Benchmark for C6H14CuN2O5 (C2/c)

### Volume
| source | value | notes |
|---|---|---|
| r2SCAN+rVV10 | 8.17 Å³/atom | calculated |
| experiment | 8.56 Å³/atom | 193 K, diffraction |